{"formula": "PNO2H6", "sg": "C2/m", "xc": "rev-vdW-DF2", "ρ [g cm⁻³]": 1.595, "mean NN distance [angstrom]": 1.372, "cell parameter along the b axis [angstrom]": 5.303, "c lattice constant [angstrom]": 4.416, "conventional unit cell angle β [deg]": 100.9, "observed": "PNO2H6 (Cmme): density 1.634 g/cm³ (298 K)"}
{"formula": "LiMgSc8Au2Zn4", "sg": "P2/m", "xc": "r2SCAN meta-GGA", "ρ [g cm⁻³]": 5.565, "mean NN distance [angstrom]": 2.859, "lattice parameter along the a axis [angstrom]": 8.298, "cell parameter along the b axis [angstrom]": 4.786, "c lattice constant [angstrom]": 8.335, "conventional unit cell angle β [deg]": 109.4}
{"formula": "Cs2HfO3", "sg": "Cmcm", "xc": "r2SCAN meta-GGA", "ρ [g cm⁻³]": 6.330, "mean NN distance [angstrom]": 2.354, "lattice parameter along the a axis [angstrom]": 11.33, "cell parameter along the b axis [angstrom]": 7.737, "c lattice constant [angstrom]": 5.892, "smallest separation between any hafnium atom and another atom [angstrom]": 1.909}
{"formula": "Sc6HfGeN", "sg": "F-43m", "xc": "DFT (PBEsol)", "ρ [g cm⁻³]": 5.081, "mean NN distance [angstrom]": 2.381, "lattice parameter along the a axis [angstrom]": 8.876, "mean Hf-site bond distance (CN = 12) [angstrom]": 3.139}
{"formula": "Cs2PdF6", "sg": "Fm-3m", "xc": "HSE06 hybrid DFT", "ρ [g cm⁻³]": 4.242, "mean NN distance [angstrom]": 2.207, "lattice parameter along the a axis [angstrom]": 9.131, "mean Cs-site bond distance (CN = 12) [angstrom]": 3.250, "observed": "a = 9 Å (cubic, X-ray powder diffraction)"}
{"formula": "Ga2Al2BSb5", "sg": "R3m", "xc": "r2SCAN meta-GGA", "ρ [g cm⁻³]": 4.988, "mean NN distance [angstrom]": 2.548, "lattice parameter along the a axis [angstrom]": 4.239, "c lattice constant [angstrom]": 52.18, "d_avg (Sb site to first-shell neighbours) [angstrom]": 2.599}
{"formula": "MgZnO2", "sg": "Pm", "xc": "r2SCAN meta-GGA", "ρ [g cm⁻³]": 4.273, "mean NN distance [angstrom]": 1.966, "lattice parameter along the a axis [angstrom]": 5.156, "cell parameter along the b axis [angstrom]": 6.505, "c lattice constant [angstrom]": 5.639, "conventional unit cell angle β [deg]": 90.02}
{"formula": "CaZn3O4", "sg": "Cm", "xc": "r2SCAN meta-GGA", "ρ [g cm⁻³]": 4.737, "mean NN distance [angstrom]": 1.999, "lattice parameter along the a axis [angstrom]": 12.14, "cell parameter along the b axis [angstrom]": 3.383, "c lattice constant [angstrom]": 5.794, "conventional unit cell angle β [deg]": 117.8}
{"formula": "zincblende mercury(II) selenide", "sg": "F-43m", "xc": "DFT (PBEsol)", "ρ [g cm⁻³]": 7.999, "mean NN distance [angstrom]": 2.661, "lattice parameter along the a axis [angstrom]": 6.146, "mean Hg-site bond distance (CN = 4) [angstrom]": 2.661, "observed": "density 8.25 g/cm³ (300 K), a = 6.08 Å"}
{"formula": "C26H12F6P2S4", "sg": "P-1", "xc": "rVV10", "ρ [g cm⁻³]": 1.789, "mean NN distance [angstrom]": 1.288, "lattice parameter along the a axis [angstrom]": 6.283, "cell parameter along the b axis [angstrom]": 8.347, "c lattice constant [angstrom]": 22.84, "mean P-site bond distance (CN = 2) [angstrom]": 1.764}
{"formula": "CoIr2In3", "sg": "P-3m1", "xc": "DFT (PBEsol)", "ρ [g cm⁻³]": 13.57, "mean NN distance [angstrom]": 2.727, "lattice parameter along the a axis [angstrom]": 4.492, "c lattice constant [angstrom]": 5.518, "mean Ir-site bond distance (CN = 14) [angstrom]": 2.939}
{"formula": "TiFe2In", "sg": "P4/mmm", "xc": "DFT (PBEsol)", "ρ [g cm⁻³]": 8.445, "mean NN distance [angstrom]": 2.600, "lattice parameter along the a axis [angstrom]": 4.148, "c lattice constant [angstrom]": 3.135, "mean In-site bond distance (CN = 8) [angstrom]": 2.600}
{"formula": "Cd2SnGeP4", "sg": "P1", "xc": "DFT (PBEsol)", "ρ [g cm⁻³]": 4.725, "mean NN distance [angstrom]": 2.398, "lattice parameter along the a axis [angstrom]": 7.028, "cell parameter along the b axis [angstrom]": 7.040, "c lattice constant [angstrom]": 8.139}
{"formula": "Sr2ZrIrO6", "sg": "C2/m", "xc": "r2SCAN meta-GGA", "ρ [g cm⁻³]": 7.054, "mean NN distance [angstrom]": 2.116, "lattice parameter along the a axis [angstrom]": 9.844, "cell parameter along the b axis [angstrom]": 5.677, "c lattice constant [angstrom]": 5.738, "conventional unit cell angle β [deg]": 125.5}
{"formula": "Al4N2AsSb", "sg": "Pmm2", "xc": "DFT (PBEsol)", "ρ [g cm⁻³]": 4.199, "mean NN distance [angstrom]": 2.084, "lattice parameter along the a axis [angstrom]": 3.245, "cell parameter along the b axis [angstrom]": 7.454, "c lattice constant [angstrom]": 5.439, "mean Al-site bond distance (CN = 2) [angstrom]": 1.958}
{"formula": "Zr3TaGa2C2", "sg": "P-3m1", "xc": "r2SCAN meta-GGA", "ρ [g cm⁻³]": 7.921, "mean NN distance [angstrom]": 2.422, "lattice parameter along the a axis [angstrom]": 3.272, "c lattice constant [angstrom]": 27.96, "mean Ta-site bond distance (CN = 3) [angstrom]": 2.207}
{"formula": "BaSrZr2O6", "sg": "R3m", "xc": "DFT (PBEsol)", "ρ [g cm⁻³]": 5.810, "mean NN distance [angstrom]": 2.201, "lattice parameter along the a axis [angstrom]": 5.873, "c lattice constant [angstrom]": 14.45, "mean Zr-site bond distance (CN = 6) [angstrom]": 2.081}
{"formula": "Na2Zn2SbAs", "sg": "P-4m2", "xc": "DFT (PBEsol)", "ρ [g cm⁻³]": 4.639, "mean NN distance [angstrom]": 2.751, "lattice parameter along the a axis [angstrom]": 4.548, "c lattice constant [angstrom]": 6.461, "mean Sb-site bond distance (CN = 8) [angstrom]": 2.836}
{"formula": "ZrNiSb", "sg": "Cmcm", "xc": "r2SCAN+D3(BJ)", "ρ [g cm⁻³]": 7.355, "mean NN distance [angstrom]": 2.570, "lattice parameter along the a axis [angstrom]": 3.191, "cell parameter along the b axis [angstrom]": 18.95, "c lattice constant [angstrom]": 4.057, "d_avg (Sb site to first-shell neighbours) [angstrom]": 2.603}
{"formula": "Ca2Sb3AsP2", "sg": "P1", "xc": "HSE06 hybrid DFT", "ρ [g cm⁻³]": 4.553, "mean NN distance [angstrom]": 2.553, "lattice parameter along the a axis [angstrom]": 4.766, "cell parameter along the b axis [angstrom]": 7.063, "c lattice constant [angstrom]": 7.414}
{"formula": "CdZnO2", "sg": "P3m1", "xc": "DFT (PBEsol)", "ρ [g cm⁻³]": 6.244, "mean NN distance [angstrom]": 2.033, "lattice parameter along the a axis [angstrom]": 3.383, "c lattice constant [angstrom]": 16.89, "mean O-site bond distance (CN = 4) [angstrom]": 2.090}
{"formula": "Ge4SO7", "sg": "R3", "xc": "r2SCAN meta-GGA", "ρ [g cm⁻³]": 6.013, "mean NN distance [angstrom]": 1.916, "lattice parameter along the a axis [angstrom]": 7.324, "c lattice constant [angstrom]": 7.750, "mean Ge-site bond distance (CN = 6) [angstrom]": 2.029}
{"formula": "Al5N2As2Sb", "sg": "R3m", "xc": "r2SCAN meta-GGA", "ρ [g cm⁻³]": 3.921, "mean NN distance [angstrom]": 2.146, "lattice parameter along the a axis [angstrom]": 3.691, "c lattice constant [angstrom]": 46.80, "d_avg (Al site to first-shell neighbours) [angstrom]": 2.242}
{"formula": "OsS2I12", "sg": "C2/m", "xc": "rVV10", "ρ [g cm⁻³]": 4.939, "mean NN distance [angstrom]": 2.625, "lattice parameter along the a axis [angstrom]": 15.28, "cell parameter along the b axis [angstrom]": 12.28, "c lattice constant [angstrom]": 6.806, "conventional unit cell angle β [deg]": 110.6}